DFT results

At the GGA-PBEsol level, Ta3Au4 intermetallic (I4/mmm) shows a heat of formation of -0.12 eV atom⁻¹.
At the r²SCAN level, the (001) facet of actinium niobium oxide AcNbO4 (I41/a) shows a γ_surf of 0.75 J/m².
At the r2SCAN+rVV10 level, Ca4P2I (R-3m) shows a shear modulus G of 12 GPa and an E of 31 GPa.
According to HSE, RuIrF6 (R-3) has a calculated minimum direct band gap of 2.50 eV and a calculated energy gap including spin-orbit interaction of 2.39 eV.
At the r²SCAN level, the calcium manganese beryllium arsenide Ca7Mn16BeAs16 (Pm) shows a heat of formation of -0.83 eV atom⁻¹.
At the r2SCAN+rVV10 level, Cd2ScIn5O10F2 (I212121) shows an average volume per atom of 13.2 A^3/atom.
According to r²SCAN, ZnBeSiO4 (I-4) has a shear modulus G of 72 GPa and an E of 183 GPa.
According to PBE0, Li3TaO4 (trilithium tantalate) (Pmn21) has a calculated energy band gap of 7.76 eV. Measurements on Li3TaO4 (alloy, Fm-3m) find a band gap of 4.65 eV.
According to r²SCAN, Sc2W2C3N (R-3m) has an average volume per atom of 10.9 A^3/atom.
According to r2SCAN+rVV10, Mn3Pd2 intermetallic (C2/m) has an average volume per atom of 14.5 A^3/atom.
According to the study of a defect (r2SCAN+rVV10, against HSE06's band edges), a niobium dopant on a zirconium site (Nb_Zr) in gallium zirconium selenide Ga2ZrSe4 (P3m1) has an energy of formation of the defect with the Fermi energy at the gap centre, in the growth limit that favours it of 0.63 eV.
According to r²SCAN, Zr2CN (P4/nmm) has a shear modulus G of 182 GPa and an E of 437 GPa.